Calculated properties

copper magnesium indium telluride CuMgInTe3 [Cm, #8] / DFT-HSE06 / volume per atom: 32 A^3/atom
Mg4Sb2Te [I-42d, #122] / r2SCAN+rVV10 / volume per atom: 24 A^3/atom
CuAlOSe [P4/nmm] / DFT-HSE06 / volume per atom: 13 A^3/atom
GeLiNdO4 [Pbcn, #60] / DFT-r2SCAN / volume per atom: 12 A^3/atom [experimental value: volume = 11.72 Å³/atom (diffraction)]
La-Hf-Fe-Ir compound La8Hf15FeIr16 [P-4m2, #115] / DFT-r2SCAN / volume per atom: 22 A^3/atom
RaSrO2 [R-3m] / DFT-r2SCAN / volume per atom: 20 A^3/atom
calcium cadmium indium oxide Ca7CdIn16O32 [P-43m, #215] / r2SCANh / volume per atom: 14 A^3/atom
Tb-Ru-Cu compound Tb4Ru3Cu [P4/mmm, #123] / DFT-r2SCAN / volume per atom: 20 A^3/atom